At the r²SCAN level, K3Y(BO3)2 [Pnnm] shows a cell volume per atom of 14.7 A^3/atom.

According to r2SCAN+rVV10, beta-TeI has a cell volume per atom of 39.6 A^3/atom. In experiments on it, the volume is 37.97 Å³/atom (diffraction).

At the r2SCAN+rVV10 level, KICl2 [Pnnm] shows a cell volume per atom of 34.7 A^3/atom. When KICl2 (P21/c) is measured, the volume is 33.47 Å³/atom (diffraction).

According to r²SCAN, GaNbScC [P-3m1] has a cell volume per atom of 15.7 A^3/atom.

According to r²SCAN, MoScC2 [R3m] has a cell volume per atom of 11.3 A^3/atom.

According to r²SCAN, olivine-type Al2BeO4 has a cell volume per atom of 8.1 A^3/atom. As measured, it has a volume of 8.14 Å³/atom (diffraction).

At the r²SCAN level, TlCa3As3 [Pnma] shows a cell volume per atom of 26.3 A^3/atom.

According to r²SCAN, Hf4CaAs5 [I4/m] has a cell volume per atom of 20.5 A^3/atom.